trigonal GaAlNP [P3m1] was studied in PET-OMat-S (machine-learned potential), where its elastic modulus C44 equals 51.93 GPa.

La2ScGaO6 [P-6m2] was studied in SevenNet-0 (machine-learned potential), where its elastic modulus C44 equals 74.91 GPa, its Poisson's ratio (Voigt–Reuss–Hill average) equals 0.350, its speed of sound (longitudinal, polycrystalline) equals 6.110 km/s, its transverse elastic wave velocity in the polycrystal equals 2.931 km/s and its θ_D from elastic constants equals 399.1 K.

TiSiC2 [P63mc] was studied in PET-OMat-S+D3(BJ) (machine-learned potential), where its elastic modulus C44 equals 38.69 GPa, its Poisson's ratio (Voigt–Reuss–Hill average) equals 0.321, its speed of sound (longitudinal, polycrystalline) equals 8.870 km/s, its transverse elastic wave velocity in the polycrystal equals 4.554 km/s and its θ_D from elastic constants equals 670.2 K.

Cd6S4SeTe [P3m1] was studied in Stillinger-Weber (force field), where its elastic modulus C44 equals 31.72 GPa.

hcp Cd [P63/mmc] was studied in SevenNet-0 (machine-learned potential), where its elastic modulus C44 equals 0.61 GPa, its Poisson's ratio (Voigt–Reuss–Hill average) equals 0.456, its speed of sound (longitudinal, polycrystalline) equals 2.337 km/s, its transverse elastic wave velocity in the polycrystal equals 0.665 km/s and its θ_D from elastic constants equals 79.49 K. As measured, Cd (P63/mmc) has a C44 of 20.4 GPa (single crystal, 298 K), a Poisson's ratio of 0.29 (hexagonal, polycrystal, derived from measured elastic moduli), a longitudinal speed of sound of 2.8 km/s, a transverse speed of sound of 1500 m/s (from measured elastic properties) and a Debye temperature of 168 K (from elastic constants).

hexagonal Cs6PAs [P-6m2] was studied in PET-OMat-S (machine-learned potential), where its elastic modulus C44 equals 3.38 GPa.

Within PBE, In3AlSb3As [R3m] is found to have an elastic modulus C44 of 18.75 GPa, a Poisson's ratio (Voigt–Reuss–Hill average) of 0.281, a Vickers hardness (empirical model) of 3.245 GPa, a speed of sound (longitudinal, polycrystalline) of 3.719 km/s, a transverse elastic wave velocity in the polycrystal of 2.053 km/s and a θ_D from elastic constants of 212.2 K.

Within PBE, trigonal In3PAs2 [P3m1] (remark: doubtful) is found to have an elastic modulus C44 of 22.91 GPa, a Poisson's ratio (Voigt–Reuss–Hill average) of 0.295, a Vickers hardness (empirical model) of 3.706 GPa, a speed of sound (longitudinal, polycrystalline) of 4.071 km/s, a transverse elastic wave velocity in the polycrystal of 2.196 km/s and a θ_D from elastic constants of 238.7 K.

rhombohedral As3InS3Se3 [R3m] was studied in PET-OMAD-S+D3(BJ) (machine-learned potential), where its elastic modulus C44 equals 26.93 GPa and its Poisson's ratio (Voigt–Reuss–Hill average) equals 0.278.

Within PET-OMat-S (machine-learned potential), rhombohedral CsCd4P3 [R-3m] is found to have an elastic modulus C44 of 17.79 GPa, a Poisson's ratio (Voigt–Reuss–Hill average) of 0.259, a speed of sound (longitudinal, polycrystalline) of 3.497 km/s, a transverse elastic wave velocity in the polycrystal of 1.993 km/s and a θ_D from elastic constants of 219.9 K.

Within PET-MAD-S 1.6 (machine-learned potential), tetragonal Y2Sc5AlN8 [P4/mmm] is found to have an elastic modulus C44 of 145.1 GPa, a Poisson's ratio (Voigt–Reuss–Hill average) of 0.185, a speed of sound (longitudinal, polycrystalline) of 8.892 km/s, a transverse elastic wave velocity in the polycrystal of 5.526 km/s and a θ_D from elastic constants of 794.3 K.

Within PET-OMat-S (machine-learned potential), trigonal In3Ga3Al2P8 [P3m1] is found to have an elastic modulus C44 of 33.39 GPa.

Within PBE, cubic copper (Cu) [Fm-3m] is found to have an elastic modulus C44 of 78.55 GPa. In the lab, it shows a C44 of 75 GPa (single crystal, 300 K).

Within MACE-MPA-0 (machine-learned potential), rhombohedral NiBi2SiO6 [R3] is found to have an elastic modulus C44 of 60.08 GPa, a Poisson's ratio (Voigt–Reuss–Hill average) of 0.281, a speed of sound (longitudinal, polycrystalline) of 4.877 km/s, a transverse elastic wave velocity in the polycrystal of 2.693 km/s and a θ_D from elastic constants of 394.6 K.

Within MACE-MPA-0 (machine-learned potential), YInOSe [R3m] is found to have an elastic modulus C44 of 19.74 GPa, a Poisson's ratio (Voigt–Reuss–Hill average) of 0.292, a speed of sound (longitudinal, polycrystalline) of 3.977 km/s, a transverse elastic wave velocity in the polycrystal of 2.155 km/s and a θ_D from elastic constants of 250.0 K.

Within PET-OMat-S (machine-learned potential), tetragonal MoFeGa [I4mm] is found to have an elastic modulus C44 of 117.0 GPa, a Poisson's ratio (Voigt–Reuss–Hill average) of 0.286, a speed of sound (longitudinal, polycrystalline) of 5.758 km/s, a transverse elastic wave velocity in the polycrystal of 3.150 km/s and a θ_D from elastic constants of 440.1 K.

Within EAM (force field), rhombohedral PdCo3 [R-3m] is found to have an elastic modulus C44 of 53.85 GPa, a Poisson's ratio (Voigt–Reuss–Hill average) of 0.349, a speed of sound (longitudinal, polycrystalline) of 5.172 km/s, a transverse elastic wave velocity in the polycrystal of 2.492 km/s and a θ_D from elastic constants of 361.5 K.

Within PET-MAD-S 1.6 (machine-learned potential), lonsdaleite (C) [P63/mmc] is found to have an elastic modulus C44 of 438.5 GPa, a Poisson's ratio (Voigt–Reuss–Hill average) of 0.064, a Vickers hardness (empirical model) of 74.51 GPa, a speed of sound (longitudinal, polycrystalline) of 17.32 km/s, a transverse elastic wave velocity in the polycrystal of 11.82 km/s and a θ_D from elastic constants of 2154 K. Experimentally, C (diamond, 3-layer polytype, Fd-3m) has a Debye temperature of 1860 K (calorimetric, fitted where Cm = half of 3R). Experimentally, C (diamond, Fd-3m) has a Poisson's ratio of 0.07 (indenter), a Vickers hardness of 10000 kgf/mm² and a transverse speed of sound of 12.8 km/s. Experimentally, C60 (3D-polymerized fullerite) has a longitudinal speed of sound of 18.4 km/s (ultrahard, quenched after synthesis at 13 GPa and 1770 K, acoustic microscopy).

Within PET-OMat-S (machine-learned potential), tetragonal Ti2TaNbRu4 [P4/mmm] is found to have an elastic modulus C44 of 79.35 GPa.

Within PBEsol, cubic Ge3C5 [P-43m] is found to have an elastic modulus C44 of 219.9 GPa, a Poisson's ratio (Voigt–Reuss–Hill average) of 0.177, a Vickers hardness (empirical model) of 27.55 GPa, a speed of sound (longitudinal, polycrystalline) of 9.022 km/s, a transverse elastic wave velocity in the polycrystal of 5.653 km/s and a θ_D from elastic constants of 857.3 K.

Within PET-OMAD-S (machine-learned potential), trigonal Zr3Si3N8 [P31c] is found to have an elastic modulus C44 of 28.34 GPa, a Poisson's ratio (Voigt–Reuss–Hill average) of 0.387, a speed of sound (longitudinal, polycrystalline) of 7.020 km/s, a transverse elastic wave velocity in the polycrystal of 3.013 km/s and a θ_D from elastic constants of 426.2 K.

Within SevenNet-0 (machine-learned potential), trigonal Ru6Ir [P-3m1] is found to have an elastic modulus C44 of 36.60 GPa, a Poisson's ratio (Voigt–Reuss–Hill average) of 0.454, a speed of sound (longitudinal, polycrystalline) of 4.965 km/s, a transverse elastic wave velocity in the polycrystal of 1.441 km/s and a θ_D from elastic constants of 202.6 K.

Within PET-OMAD-S (machine-learned potential), wurtzite AlN [P63mc] is found to have an elastic modulus C44 of 104.1 GPa, a Poisson's ratio (Voigt–Reuss–Hill average) of 0.248, a Vickers hardness (empirical model) of 17.68 GPa, a speed of sound (longitudinal, polycrystalline) of 10.36 km/s, a transverse elastic wave velocity in the polycrystal of 6.000 km/s and a θ_D from elastic constants of 906.4 K. Measurements on it find a C44 of 118 GPa, a Poisson's ratio of 0.25 (ceramic, hot-pressed), a Knoop hardness of 12 GPa (295 K), a longitudinal speed of sound of 10.4 km/s, a transverse speed of sound of 6333 m/s (wurtzite) and a Debye temperature of 1000 K (calorimetric, Debye fit to Cp over wide temperature range).

Within rVV10, cubic zirconium monoarsenide (ZrAs) [Fm-3m] is found to have an elastic modulus C44 of 31.38 GPa.

tetragonal SrTaO2Se [P4/mmm] was studied in PET-OMat-S (machine-learned potential), where its elastic modulus C44 equals 11.07 GPa and its Poisson's ratio (Voigt–Reuss–Hill average) equals 0.334.

tetragonal BaSrIrO4 [I4mm] was studied in MACE-MPA-0 (machine-learned potential), where its elastic modulus C44 equals 41.67 GPa.

2H-carborundum [P63mc] was studied in PET-OMAD-S (machine-learned potential), where its elastic modulus C44 equals 157.2 GPa, its Poisson's ratio (Voigt–Reuss–Hill average) equals 0.160, its Vickers hardness (empirical model) equals 28.21 GPa, its speed of sound (longitudinal, polycrystalline) equals 11.98 km/s, its transverse elastic wave velocity in the polycrystal equals 7.623 km/s and its θ_D from elastic constants equals 1145 K. Experiment gives SiC (3C, F-43m) a Debye temperature of 1200 K (quoted as acoustic-phonon Debye temperature, approximate). Experiment gives SiC (phase not stated) a Poisson's ratio of 0.14 (ceramic grade SiC-3), a Knoop hardness of 24.52 GPa (CVD), a longitudinal speed of sound of 12 km/s (ceramic, 298 K, hot-pressed) and a transverse speed of sound of 7485 m/s (ceramic).

Within MACE-MPA-0 (machine-learned potential), tetragonal WFeCo3Cu3 [P-4m2] is found to have an elastic modulus C44 of 113.2 GPa.

Within PET-MAD-S 1.6+D3(BJ) (machine-learned potential), rhombohedral AsSbI6 [R3] is found to have an elastic modulus C44 of 7.20 GPa and a Poisson's ratio (Voigt–Reuss–Hill average) of 0.223.

rhombohedral Al3Ga2Sb3As2 [R3m] was studied in PET-OMat-S (machine-learned potential), where its elastic modulus C44 equals 28.31 GPa, its Poisson's ratio (Voigt–Reuss–Hill average) equals 0.250, its Vickers hardness (empirical model) equals 4.712 GPa, its speed of sound (longitudinal, polycrystalline) equals 4.596 km/s, its transverse elastic wave velocity in the polycrystal equals 2.652 km/s and its θ_D from elastic constants equals 290.3 K.

fcc iridium [Fm-3m] was studied in r2SCAN, where its elastic modulus C44 equals 274.9 GPa. In experiments on Ir (Fm-3m), the C44 is 256 GPa (single crystal, 300 K).

Within Stillinger-Weber (force field), trigonal Hg4Zn4S3Te5 [P3m1] is found to have an elastic modulus C44 of 18.26 GPa, a Poisson's ratio (Voigt–Reuss–Hill average) of 0.361, a speed of sound (longitudinal, polycrystalline) of 3.573 km/s, a transverse elastic wave velocity in the polycrystal of 1.665 km/s and a θ_D from elastic constants of 185.8 K.